{"formula": "Li2Ba3P2", "sg": "No. 166", "xc": "DFT (r2SCAN)", "heat of formation [eV atom⁻¹]": -0.91}
{"formula": "BaNi12Be6(12-32) surface", "sg": "No. 166", "case": "nonmagnetic calculation", "xc": "DFT (r2SCAN)", "remark": "perhaps lowered by a distortion", "specific surface energy [J m⁻²]": 1.94}
{"formula": "TbTh2Al6", "sg": "No. 191", "xc": "DFT (r2SCAN)", "theoretical density [g/cm^3]": 6.32, "E_compound − E_competing phases [meV atom⁻¹]": 32, "density of states at the Fermi energy [per eV per atom]": 0.43}
{"formula": "Ti8C5", "sg": "No. 166", "case": "helium interstitial", "xc": "DFT (r2SCAN)", "E_bind (single He interstitial) [eV]": -2.53, "change in cell volume induced by one extra helium atom [Å^3]": 4.7, "change in total cell magnetisation on addition of one helium atom [Bohr magnetons]": 0.00}
{"formula": "NaBa2H5", "sg": "No. 107", "xc": "DFT (r2SCAN)", "theoretical density [g/cm^3]": 3.62, "E_compound − E_competing phases [meV atom⁻¹]": 52, "E_coh [eV atom⁻¹]": 2.60}
{"formula": "doped Al3InP4 layer (d = 0.7 µm, N = 1·10¹⁵ cm⁻³)", "xc": "band-to-band tunnelling in the simulated diode, from HSE06-matched PBE bands", "remark": "an upper limit", "log10(J_tunnel) at V_BR [A/cm²]": -20}
{"formula": "Ba4BeZnP4(100) surface", "sg": "No. 23", "xc": "HSE06, with the vacuum from r2SCAN+rVV10", "HSE06 ionisation potential (IP) [eV]": 2.66, "electron affinity χ calculated with HSE06 [eV]": 1.50}
{"formula": "In2O3: In2O3 with 2 Ga, 1 O and 1 Si added, and 3 In removed, in charge state −1, structure ecd2cd", "xc": "PBEsol", "ΔE vs. initial structure [eV]": -0.27}
{"formula": "CsGaF4", "sg": "No. 59", "xc": "DFT (r2SCAN)", "average volume per atom [Å³/atom]": 15.9}
{"formula": "ZrIrCuSn", "sg": "No. 216", "xc": "r2SCANh", "calculated band gap [eV]": 0.75}
{"formula": "H–Si–Si–F dimers at +1% strain", "xc": "DFT (PBE)", "energy cost of strain and steric crowding [eV per dimer]": 0.13, "ionization energy E_I [eV]": 5.46}
{"formula": "W2Os2Pt", "sg": "Cmcm", "xc": "DFT (r2SCAN)", "heat of formation [eV atom⁻¹]": -0.12}
{"formula": "RhF3(11-20) surface", "sg": "No. 167", "xc": "r2SCAN+rVV10", "specific surface energy [J m⁻²]": 1.54}
{"formula": "nickelphosphide (FeNi2P)", "xc": "DFT (r2SCAN)", "heat of formation [eV atom⁻¹]": -0.41}
{"formula": "elpasolite Cs2NaYBr6", "sg": "Fm-3m", "xc": "r2SCAN+rVV10", "average volume per atom [Å³/atom]": 35.2, "experiment": "volume = 36.12 Å³/atom (diffraction)"}
{"formula": "CsK2NaV2O6F2", "sg": "P-3m1", "xc": "DFT (r2SCAN)", "heat of formation [eV atom⁻¹]": -2.66}